First-principles data

formula & space group & system & experimental value & method & remark & result \\
\hline
B2ONF & Cmcm & - & - & r2SCAN+rVV10 & - & ΔEf -2.17 eV per atom \\
C15 NbCo₂(110) surface & Fd3̄m, cubic & - & - & r²SCAN & - & surface energy per unit area 2.78 J/m^2 \\
Hf4GaBi2N2 & P63/mmc & - & - & r²SCAN & - & volume 18.8 Å3/atom \\
MgGaIO₆ & P4₂nm, tetragonal & - & - & r2SCAN+rVV10 & - & incompressibility 181 GPa \\
HfCo₂ & P6₃/mmc, hexagonal & - & HfCo2 (Fd-3m): volume = 13.68 Å³/atom (diffraction) & r²SCAN & - & volume 13.6 Å3/atom \\
Hg₆SnAs₂S₂F₆ & P3m1, trigonal & - & - & r²SCAN & - & volume 25.3 Å3/atom \\
Lu₂MgO₄ & Fd3̄m, cubic & - & - & r²SCAN & - & ΔEf -3.47 eV per atom \\
AcMo₆S₈ & R3̄, rhombohedral & - & - & r²SCAN & - & incompressibility 85 GPa \\
Cs₈Pb₇SnO₁₂(011) surface & Pm, monoclinic & - & - & r²SCAN & a learned potential puts a cut that couldn't be used 0.31 J/m² lower & ionisation energy I at the semilocal level 3.73 eV; semilocal electron affinity χ = E_vac − EC 1.04 eV \\
Zn(OH)2 & P212121 & - & - & an optimally tuned hybrid (PBE-based, with a spin-orbit correction) & - & calculated direct–fundamental bandgap difference (optimally tuned hybrid functional) 0.00 eV \\
CuMgTe₂Se₂O₁₀ & P1̄, triclinic & - & - & r2SCAN+U+rVV10 & - & mass density 5.10 g/cm3; energy relative to the most stable decomposition products 26 meV/atom \\
Ba₂GeTe₄ & P2₁/m, monoclinic & - & - & HSE06 & - & calculated VBM–CBM gap 1.10 eV \\
Ge₂WO₂F₆ & Pc, monoclinic & - & - & r2SCAN+rVV10 & - & incompressibility 22 GPa \\
Na2NiGa6Al20O41 & C2/m & - & - & HSE06 & - & calculated min. direct gap 4.42 eV; mass density 4.15 g/cm3; energy relative to the most stable decomposition products 20 meV/atom \\
Ca3CdO4 & I4/mmm & (001) surface & - & r²SCAN & - & surface energy per unit area 0.79 J/m^2 \\
Sr₂MgPt₂(001) surface & Immm, orthorhombic & - & - & r²SCAN & - & E_vac − EF 2.37 eV \\
BaTh₂W₆Si₆C₃ & Cmmm, orthorhombic & - & - & r²SCAN & - & mass density 10.74 g/cm3; energy relative to the most stable decomposition products 70 meV/atom; cohesive energy 6.58 eV per atom; density of states at the Fermi level 0.34 per eV per atom \\
CsYCu2OI4 & C2/m & (100) surface, another cut & - & r²SCAN & - & surface energy per unit area 0.08 J/m^2 \\
Dy₁₀TiSi₉O₃₄(311̄) surface & Cm, monoclinic & - & - & r²SCAN & perhaps lowered by a distortion & surface energy per unit area 1.43 J/m^2 \\
Bi(TeO₃)I & P2₁/c, monoclinic & - & - & HSE06 & - & ΔEf -0.94 eV per atom \\
NaBaHfSbO₆(110) surface & P4/nmm, tetragonal & - & - & r²SCAN & may be polar & surface energy per unit area 1.29 J/m^2 \\
SmAgTiO4 & P-421m & - & - & r²SCAN & - & ΔEf -2.82 eV per atom \\
Lu₂SCl₄ & P1̄, triclinic & - & - & an estimate of Ce³⁺'s light (r2SCAN+U ΔSCF and a learned potential's force constants) & - & estimated Ce³⁺ Stokes shift 0.28 eV; estimated spectral width of each of the two luminescence bands of trivalent cerium at 300 K 205 meV \\
Sr₃TeO₆ & P2₁/c, monoclinic & - & - & r2SCANh & - & total magnetic moment per atom 0.00 Bohr magnetons per atom \\
Cu₇Ge & P6̄m2, hexagonal & - & - & r²SCAN & - & total magnetic moment per atom 0.00 Bohr magnetons per atom \\
La₈Sc₈SbAsSe₁₂S₈Br₂(001) surface & P1, triclinic & - & - & r²SCAN & - & surface energy per unit area 0.63 J/m^2 \\
MgCO3 & Pnma & (100) surface & - & r2SCAN+rVV10 & about 0.6 eV less on a face of like energy & ionisation energy I at the semilocal level 7.47 eV; semilocal electron affinity χ = E_vac − EC 2.10 eV \\
GdHfW₃(N₂)(N₃)₂₃ & P1, triclinic & - & - & HSE06 & - & calculated min. direct gap 1.59 eV \\
Na₅InC₁₂(BH₄)₂ & P2₁/m, monoclinic & - & - & r2SCAN+rVV10 & - & weighted surface energy of the Wulff shape 0.42 J/m^2; percentage of total facet area from the dominant form in the equilibrium morphology 78 %; Wulff shape flatness 7.33; elongation ratio of the Wulff shape 1.11; Wadell sphericity of the Wulff polyhedron 0.49; formation energy of a 5 nm nanoparticle -0.094 eV per atom \\
LuGeSe₃ & P2₁/c, monoclinic & - & - & r2SCAN+D4 & - & interlayer sliding barrier 7.47 meV/Å²; interlayer sliding barrier (at the harder gap if there are two) 7.47 meV/Å² \\
RaO & F4̄3m, cubic & - & - & r2SCAN+rVV10 & - & elastic shear modulus 7 GPa; modulus of elasticity 20 GPa \\
AsO₂ & P2₁, monoclinic & - & - & r2SCAN+rVV10 & - & incompressibility 29 GPa \\